Simulation summary

Formula	Symmetry	System	Functional	Remark	Result	experimental value
GeSb2SeTe3	-	freestanding sheet	SevenNet-l3i5 (machine-learned potential)	-	heat of formation -0.15 eV atom⁻¹	-
Ru3Mo2NiCu2 intermetallic	C222	-	SCAN	doubtful: it includes the strain energy of another functional's geometry	heat of formation 0.15 eV atom⁻¹	-
Hf2Si2PI	P4mm	-	PET-OMAD-S (machine-learned potential)	-	GH 44.24 GPa; Young's modulus (Voigt–Reuss–Hill average) 106.1 GPa; elastic stiffness coefficient c11 203.2 GPa; elastic stiffness coefficient c12 65.88 GPa; elastic stiffness coefficient c13 30.08 GPa; elastic stiffness coefficient c33 40.70 GPa	-
W3MoSi8	P2/m	-	PET-MAD-S 1.6 (machine-learned potential)	-	GH 174.5 GPa; Young's modulus (Voigt–Reuss–Hill average) 405.8 GPa; Poisson's ratio (Hill) 0.163; longitudinal wave speed cL in a polycrystal 6.912 km/s; S-wave velocity of the polycrystalline material 4.387 km/s; Debye characteristic temperature from elastic data 606.1 K	-
hexagonal cadmium selenide	-	-	DFT-PBEsol	-	mean atomic volume 28.0 Å³ per atom	volume = 28.05 Å³/atom (diffraction)
Zr2VIn2 intermetallic	P4/mbm	-	DFT-PBE	-	largest on-site spin moment 2.230 μ_B	-
Mg3ZnO4 (magnesium zinc oxide)	Pmmm	uniaxial [100] strain of -1%	rigid-ion Morse (force field)	-	E(ε) − E(0) 0.792 meV/atom; uniaxial stress (tension positive) -2.716 GPa	-
CdSn5S6 (cadmium tin sulfide)	Pm	-	DFT (LDA)	doubtful: it includes the strain energy of another functional's geometry	heat of formation -0.58 eV atom⁻¹	-